DFT results

| formula | symmetry | case | lab value | method | remark | result |
|---|---|---|---|---|---|---|
| MoB | I41/amd | - | formation enthalpy = -103.9 kJ/mol (powder, 298 K) | MACE-MPA-0 (machine-learned potential) | - | E_form -0.52 eV/atom |
| Cd₂SiS₄ | I-42m | uniaxial [100] strain of +3% | - | LDA | - | E(ε) − E(0) 1.827 meV atom⁻¹; stress along the uniaxial loading direction (positive for tension) 0.929 GPa |
| Ca2RuRhGe2 | P-4m2 | - | - | PBEsol+SOC | doubtful: it includes the strain energy of another functional's geometry | E_form -0.68 eV/atom |
| Y₄In₂O | I4/mmm | - | - | PBEsol | - | cell parameter a 4.586 Å; lattice parameter c 16.18 Å; density ρ 5.868 g/cm3; ⟨dNN⟩ 2.655 Å |
| wurtzite boron phosphide | - | - | BP (F-43m): band gap = 2.1 eV | r²SCAN | - | theoretical energy gap 1.19 eV |
| ordered In₀.₈Al₀.₂P₀.₆Sb₀.₄ | Imm2 | - | - | PBEsol | doubtful: the gap is so narrow that the bands may be crossed or inverted | theoretical minimum vertical band gap 0.051 eV |
| CsK₂BiF₆ | R3 | - | - | r²SCAN | - | average volume per atom 21.7 A^3/atom |
| Sn₂C | Fm-3m | - | - | PET-OMat-S (machine-learned potential) | - | lowest optical phonon frequency at Γ (imaginary shown as negative) -89.49 cm^-1 |
| MgCaZn₃O₅ | Imm2 | - | - | r2SCAN+D3(BJ) | - | theoretical minimum vertical band gap 1.952 eV |
| ordered Ba₀.₇₅Sr₀.₂₅HfO₃ | Amm2 | +1.2% equibiaxial strain in (001) | - | PBEsol | - | lowest optical phonon frequency at Γ (imaginary shown as negative) -40.39 cm^-1; direction-averaged optical dielectric constant 4.689; static refractive index n(0) averaged over directions 2.165 |
| Ag₂Zn₂TeO₆ | C2/m | external pressure of 4 GPa | - | PBEsol | - | cell parameter a 5.263 Å; lattice parameter b 9.067 Å; lattice parameter c 6.019 Å; density ρ 6.592 g/cm3; ⟨dNN⟩ 1.993 Å; shortest Ag–neighbor distance in the first coordination shell 2.090 Å |
| In₂GaAs₂Sb | P3m1 | uniaxial [0001] strain of -0.8% | - | r²SCAN | - | electronic density of states near the Fermi level (within about 0.2 eV) 0.047 states/eV per atom; E(ε) − E(0) 0.563 meV atom⁻¹; stress along the uniaxial loading direction (positive for tension) -0.780 GPa |
| NiPtB₂ | I-4m2 | external pressure of 4.5 GPa | - | HSE06 | - | average volume per atom 12.0 A^3/atom |
| Ta₂NiAl₃ | P6₃/mmc | - | - | mBEEF | - | E_form -0.50 eV/atom |
| YPd | Cmcm | - | - | MACE-MPA-0 (machine-learned potential) | - | lowest optical phonon frequency at Γ (imaginary shown as negative) 87.76 cm^-1 |
| ordered Ga₀.₈₇₅Al₀.₁₂₅Sb | R3m | - | - | HSE06 | - | theoretical energy gap 0.82 eV |